Simulation summary

Within PBE, a nanosheet of ordered W$_{0.5}$Mo$_{0.5}$Se$_{2}$ is found to have an ionization potential (IP) of 5.21 eV.

The (110) surface of zinc-blende ZnSe [F-43m] (12.0 Å film) was studied in r2SCAN, where its ionization potential (IP) equals 5.95 eV. As measured, it has an ionisation energy of 6.82 eV ((110) face).

Within PBE, the (100) surface of KLaTi2O6 [I-42m] (8.3 Å film) is found to have an ionization potential (IP) of 5.95 eV.

tetragonal HfO$_{2}$ (100) [P4$_{2}$/nmc, No. 137] (thickness t = 5.3 Å) was studied in PBEsol, where its ionization potential (IP) equals 4.65 eV.

Within PBE, the (110) surface of ZnTe [F-43m] (6.6 Å film) is found to have an ionization potential (IP) of 5.25 eV. As measured, it has an ionisation energy of 5.76 eV ((110) face).

Within HSE06@PBE, the (10-10) surface of wurtzite CdS [P63mc] (7.1 Å film) is found to have an ionization potential (IP) of 6.61 eV. Measurements on CdS (P63mc) find an ionisation energy of 7.26 eV (photoemission).

Within PBE, monoclinic Al$_{2}$B$_{2}$N$_{3}$P (010) [Cm, No. 8] (thickness t = 6.7 Å) is found to have an ionization potential (IP) of 4.81 eV.

orthorhombic InI (100) [Cmcm, No. 63] (thickness t = 4.7 Å) was studied in PBEsol, where its ionization potential (IP) equals 5.20 eV.

Within vdW-DF-cx, melilite-type La$_{2}$Si$_{3}$N$_{4}$O$_{3}$ (100) (thickness t = 3.9 Å) is found to have an ionization potential (IP) of 4.43 eV.

A (001)-oriented surface of strontianite (SrCO$_{3}$) [Pnma, No. 62] (thickness t = 12.8 Å) was studied in PBE+D3, where its ionization potential (IP) equals 4.06 eV.

Within PBEsol, a sheet of In3AlGa2S3Se3 (remark: doubtful) is found to have an ionization potential (IP) of 5.84 eV.

The (001) surface of ScGaO3 [Pnma] (7.5 Å film) was studied in r2SCAN, where its ionization potential (IP) equals 6.81 eV.

alpha-quartz GeO$_{2}$ (0001) [P3$_{1}$21, No. 152] (thickness t = 5.8 Å) was studied in PBE0@PBE, where its ionization potential (IP) equals 9.99 eV.

A (0001) surface slab of Ge$_{3}$N$_{4}$ (about 8 Å thick, with phosphorus in place of the outermost nitrogen) was studied in RPBE, where its ionization potential (IP) equals 5.44 eV.

A nanosheet of rhombohedral Sb$_{2}$STe$_{2}$ [R3m, No. 160] (1 layer thick) was studied in PBE+D3 (remark: doubtful), where its ionization potential (IP) equals 4.82 eV.

monoclinic RbInBr$_{4}$ (010) [P2$_{1}$/c, No. 14] (thickness t = 3.6 Å) was studied in HSE06@PBE, where its ionization potential (IP) equals 7.18 eV.

A nanosheet of trigonal MoSSe [P$\bar{3}$m1, No. 164] (1 layer thick) was studied in PBE0@PBE (remark: doubtful), where its ionization potential (IP) equals 6.50 eV.

Within r2SCAN, the (11-20) surface of Sn4PbS3Te2 [R3m] (6.5 Å film) is found to have an ionization potential (IP) of 4.48 eV.

Within HSE06@PBE, cubic CdSe (110) [F$\bar{4}$3m, No. 216] (thickness t = 6.6 Å) is found to have an ionization potential (IP) of 6.23 eV. Experiment gives CdSe (wurtzite, P63mc) an ionisation energy of 6.62 eV ((110) face, photothreshold).

A sheet of BiInSe3 [C2/m] (2 layers) was studied in r2SCAN+D3(BJ), where its ionization potential (IP) equals 5.91 eV.

orthorhombic GaAl$_{2}$Sb$_{2}$As (100) [Imm2, No. 44] (thickness t = 4.3 Å) was studied in PBE+D3, where its ionization potential (IP) equals 5.04 eV.

A nanosheet of trigonal Hf$_{2}$ZrSe$_{6}$ [P$\bar{3}$1m, No. 162] (3-layer) was studied in HSE06@PBE, where its ionization potential (IP) equals 5.87 eV.

The (11-20) surface of AgCuAl2O4 [P-6m2] (4.4 Å film) was studied in PBE+D4, where its ionization potential (IP) equals 4.61 eV.

Within revPBE+D3(BJ), a (11$\bar{2}$0) surface slab of ordered Mg$_{0.5}$Zn$_{0.5}$Se (about 10 Å thick, with oxygen in place of the outermost selenium) is found to have an ionization potential (IP) of 5.23 eV.

Within PBE, the (010) surface of LiInSe2 [Pna21] (4.3 Å film) is found to have an ionization potential (IP) of 6.15 eV.

Within vdW-DF-C09, a nanosheet of tetragonal MgSn$_{3}$O$_{4}$ [I4mm, No. 107] (1 layer thick) (remark: doubtful) is found to have an ionization potential (IP) of 5.11 eV.

rock-salt SrSe (110) (thickness t = 13.2 Å) was studied in rev-vdW-DF2, where its ionization potential (IP) equals 4.27 eV.

trigonal Al$_{6}$C$_{3}$SeS$_{2}$ (10$\bar{1}$0) [P31m, No. 157] (thickness t = 10.4 Å) was studied in HSEsol, where its ionization potential (IP) equals 5.30 eV.

A nanosheet of monoclinic ordered Zr$_{0.5}$Ti$_{0.5}$S$_{3}$ [Pm, No. 6] (1 layer thick) was studied in LDA (remark: doubtful), where its ionization potential (IP) equals 5.94 eV.

A sheet of BN was studied in RPBE, where its ionization potential (IP) equals 5.72 eV.

monoclinic Na$_{2}$CoFeF$_{6}$ (110) [C2/m, No. 12] (thickness t = 8.9 Å) was studied in r2SCAN, where its ionization potential (IP) equals 4.03 eV.

Within LDA, the (10-10) surface of PbCdTe2 [R-3m] (7.8 Å film) is found to have an ionization potential (IP) of 5.14 eV.